First-principles data

PBEsol gives Ba2CaAl [P4/mmm] an electronic density of states near the Fermi level (within about 0.2 eV) of 0.910 states/eV per atom, a ⟨vF⟩ of 2.936 10⁵ m/s, a G_Hill of 11.04 GPa, a polycrystalline Young's modulus (Hill) of 26.93 GPa, a C11 of 31.93 GPa and a C12 of 10.55 GPa.
SOGGA predicts that HgTl2PbBr4 [C2/m] has a conduction-band effective mass of 0.32 m_e.
r2SCAN+rVV10 gives magnesium molybdate [C2/c] (remark: doubtful) a hole effective mass (harmonic mean over directions) of 1.452 m_e.
optPBE-vdW predicts that Ca2PtAuP2 [P-6m2] has an average volume per atom of 20.9 A^3/atom.
r2SCAN gives RuCo2Ag [P3m1] a heat of formation of 0.32 eV atom⁻¹.
PET-MAD-S 1.6 (machine-learned potential) predicts that A15 V3Ga [Pm-3n] (-3% biaxial strain in the (001) plane) has a lowest zone-center optical phonon frequency (negative if imaginary) of 114.5 cm-1.
PET-MAD-S 1.6 (machine-learned potential) predicts that Rb2NaRhI4Br2 [C2/m] has a maximum zone-centre vibrational frequency of the computational cell of 237.2 cm-1 and an enthalpy of mixing ΔH_mix from the P-3m1 end members Rb2NaRhBr6 and Rb2NaRhI6 of 0.349 meV/atom.
PBEsol predicts that Mg2Hg4SeS5 [Cm] (remark: doubtful: it relaxed to a cell whose proportions differ from the given one's by over 8%) has a longitudinal wave velocity of the polycrystalline aggregate of 3.598 km s⁻¹, a speed of sound (shear waves, polycrystal) of 1.623 km s⁻¹ and a Debye temperature from elastic wave velocities of 186.6 K.
PET-MAD-S 1.6 (machine-learned potential) gives Cs2InScS4 [P-3m1] a heat of formation of -1.56 eV atom⁻¹.
In experiments on unstrained CeCuGe (P63/mmc), the saturation moment per atom is 0.4 μB (powder, 4.2 K, magnetization to 35 T extrapolated to zero field). r2SCAN predicts that CeCuGe [P63/mmc] (biaxial ε∥ = -1.6%, (0001) plane) has a net spin moment of 0.35 μB per atom.
LDA predicts that ScAgCd2 [Fm-3m] has a lowest zone-center optical phonon frequency (negative if imaginary) of 118.0 cm-1.
r2SCAN gives BaNi2Si2 [C2/m] a mean distance between the silicon site and the 4 closest atoms of 2.264 Å.
optB88-vdW predicts that VRuPt2 [P4/mmm] has an electronic density of states near the Fermi level (within about 0.2 eV) of 0.952 states/eV per atom, a ⟨vF⟩ of 3.408 10⁵ m/s, a degree of spin polarisation around EF of 34.09 % and a largest atomic spin magnetic moment of 0.461 μB.
r2SCAN gives RaSrPd2O6 [P3m1] an ε(0) of 15.5.
PBEsol+D3(BJ) predicts that ordered Ba0.875Sr0.125O [P-6m2] has a conduction-band effective mass of 0.51 m_e.
r2SCAN gives Cd5ZnS4Se2 [Cm] a heat of formation of -0.81 eV atom⁻¹.
PET-OMAD-S (machine-learned potential) predicts that ordered WVSi1.5Ge0.5 [Pm] has an average volume per atom of 14.1 A^3/atom.
PBEsol gives ZnB2SiO6 [R-3] (remark: without LO-TO splitting) an ω_max(Γ) of 1247 cm-1.
PET-MAD-S 1.6 (machine-learned potential) predicts that ScPd2Zn3 [P6/mmm] has a C44 of 45.74 GPa, a polycrystalline Poisson's ratio ν (Hill average) of 0.313, a longitudinal wave velocity of the polycrystalline aggregate of 4.631 km s⁻¹, a speed of sound (shear waves, polycrystal) of 2.416 km s⁻¹ and a Debye temperature from elastic wave velocities of 319.5 K.
HSE12 gives CdGaAlSSe3 [P1] (biaxial ε∥ = +1%, (001) plane) a calculated band gap of 3.23 eV.
r2SCAN gives ordered Ga0.5Al0.5As0.75Sb0.25 [C2] (biaxial ε∥ = -3%, (001) plane) a calculated direct band gap of 1.162 eV.
Experimentally, unstrained ZrS2 (1T trigonal (phase I), P-3m1) has a highest zone-centre phonon of 332.7 cm⁻¹ (powder, Raman scattering). r2SCAN+D3(BJ) predicts that zirconium disulfide [R-3m] (+1% biaxial strain in (0001), no Poisson relaxation) (remark: without LO-TO splitting) has an ω_max(Γ) of 345 cm-1.
PET-OMat-S (machine-learned potential) predicts that V6InSb [Pm-3] has a heat of formation of -0.03 eV atom⁻¹.
r2SCAN gives Ti3Ga [I4/mmm] an electronic density of states near the Fermi level (within about 0.2 eV) of 0.850 states/eV per atom, a ⟨vF⟩ of 2.696 10⁵ m/s, an isotropically averaged Drude plasma energy of 3.599 eV, an intraband plasma energy for polarisation parallel to the basal plane of 4.106 eV, a mean ρ0 × λ over crystal directions of 12.40 10⁻¹⁶ Ω m² and a (ρλ)_ab of 9.835 10⁻¹⁶ Ω m².
BLYP gives Co2HfGa [P4/mmm] (biaxial ε∥ = -3%, (001) plane) an electronic density of states near the Fermi level (within about 0.2 eV) of 0.488 states/eV per atom and a ⟨vF⟩ of 3.793 10⁵ m/s.
HSE06 gives CdGa4Sb4Se [R3m] a calculated direct band gap of 0.715 eV and a hole effective mass (harmonic mean over directions) of 0.101 m_e.
SevenNet-0 (machine-learned potential) predicts that Re4CoNiSn6 [Immm] has a bulk elastic modulus of 113 GPa.
SCAN predicts that Mn2PtGe [P4/mmm] (-2.4% strain applied along the [100] axis) has an electronic density of states near the Fermi level (within about 0.2 eV) of 0.539 states/eV per atom, a ⟨vF⟩ of 4.789 10⁵ m/s, a degree of spin polarisation around EF of 4.66 % and a largest atomic spin magnetic moment of 3.895 μB.
HISS+SOC predicts that K2ZnPbO4 [P2/m] has a lowest zone-center optical phonon frequency (negative if imaginary) of 85.95 cm-1.
MS1 predicts that β-Sn [I41/amd] has an electronic density of states near the Fermi level (within about 0.2 eV) of 0.452 states/eV per atom and a ⟨vF⟩ of 13.20 10⁵ m/s.
LDA gives phosphorus trichloride [P-1] (remark: doubtful) a hole effective mass (harmonic mean over directions) of 1.687 m_e.
AM05 predicts that MgHfNi2 [Fm-3m] has an average volume per atom of 14.4 A^3/atom.